First-principles data

NiAs-type niobium(II) sulfide, (0001) plane strained biaxially by +2% by r²SCAN -> mean atomic volume 16.0 A^3/atom; vs experiment: unstrained NbS (P63/mmc): volume 15.42 Å³/atom (diffraction)
monoclinic WMn3O8 (space group C2/m, No. 12) by GGA-PBE (remark: doubtful) -> mean atomic volume 10.4 A^3/atom
cubic ferrous oxide (space group Fm-3m, No. 225) by PET-OMat-S (machine-learned potential) -> mean atomic volume 10.6 A^3/atom; vs experiment: volume 10.12 Å³/atom (298 K, diffraction)
monoclinic Mg2GeSiN4 (space group P2_1, No. 4) by PET-OMAD-S (machine-learned potential) -> mean atomic volume 11.2 A^3/atom
B1 aluminium nitride, under an applied pressure of 6 GPa by PW91 -> mean atomic volume 8.3 A^3/atom; vs experiment: AlN (P63mc) at ambient pressure: volume 10.43 Å³/atom (diffraction)
orthorhombic W2MoSi6 (space group C222, No. 21), (010) plane strained biaxially by -3.6% by PET-OMat-S (machine-learned potential) -> mean atomic volume 13.0 A^3/atom
V3Co2NiSi3 (space group P3m1), -0.8% uniaxial strain along [1-100] by GGA-PBE -> mean atomic volume 13.5 A^3/atom
fcc nickel by RPBE -> mean atomic volume 11.2 A^3/atom; vs experiment: volume 10.94 Å³/atom (diffraction)
tetragonal AuGaTe2 (space group P4/nmm, No. 129) by SevenNet-l3i5 (machine-learned potential) -> mean atomic volume 25.4 A^3/atom
In4PAs2Sb (space group Cm), -2.25% biaxial strain in the (001) plane by GGA-PBEsol -> mean atomic volume 28.1 A^3/atom
SnSiC2 (space group P3m1), P3m1 order with 38% unlike pairs by PET-MAD-S 1.6 (machine-learned potential) -> mean atomic volume 13.2 A^3/atom
RuSbS (space group P21/c) by GGA-PBEsol -> mean atomic volume 18.1 A^3/atom
rock salt cobalt monoxide by r²SCAN (remark: not the ground state) -> mean atomic volume 9.4 A^3/atom; vs experiment: volume 9.65 Å³/atom (diffraction)
tetragonal La2RuAlO6 (space group P4/mmm, No. 123) by SevenNet-l3i5 (machine-learned potential) -> mean atomic volume 12.0 A^3/atom
Zr3Ag4Ge2 (space group P-62m) by GGA-PBE -> mean atomic volume 18.9 A^3/atom
Cr9Os5Pt (space group Cmm2) by GGA-PBE -> mean atomic volume 13.2 A^3/atom